First-principles data

We ran HSE06 on barium iron tantalate in Fm-3m (magnetic moments in a 120° spiral) and found that its largest single-site spin moment (m<sub>max</sub>) is 4.233 Bohr magnetons and its ΔE vs. the FM-start solution is -7.682 meV per Fe atom.
We ran PBE+U on Ag<sub>2</sub>CrO<sub>3</sub> in Pnna and found that its largest single-site spin moment (m<sub>max</sub>) is 2.910 Bohr magnetons.
We ran HSE06 on Mg2Mn2S3Te in Cm (spins 120° spiral) and found that its largest single-site spin moment (m<sub>max</sub>) is 4.452 Bohr magnetons and its energy relative to the ferromagnetically initialized state is -87.25 meV per Mn atom.
We ran PBE0-1/3 on SrBiFeNbO6 in R3 (-0.75% biaxial strain in the (0001) plane) and found that its largest single-site spin moment (m<sub>max</sub>) is 3.700 Bohr magnetons.
We ran r²SCAN on Sr<sub>3</sub>CdV<sub>4</sub>O<sub>12</sub> in P4/mmm and found that its largest single-site spin moment (m<sub>max</sub>) is 0.740 Bohr magnetons.
When CuCoP2O7 in C2 (at 8 GPa) is calculated with LDA+U, the largest single-site spin moment (m<sub>max</sub>) is 2.719 Bohr magnetons.
In the lab, unstrained RuLaBa2O6 (P-1) shows an ordered moment of 1.96 μB (powder, for Ru, neutron diffraction). When RuLaBa2O6 in R-3, no. 148 (uniaxial [1-100] strain of -1.6%) is calculated with TASK, the largest single-site spin moment (m<sub>max</sub>) is 2.176 Bohr magnetons.
We ran HSE06 on FeIn<sub>2</sub>SnO<sub>6</sub> in R-3 (alternating spin-up and spin-down (10-10) planes) and found that its largest single-site spin moment (m<sub>max</sub>) is 3.544 Bohr magnetons.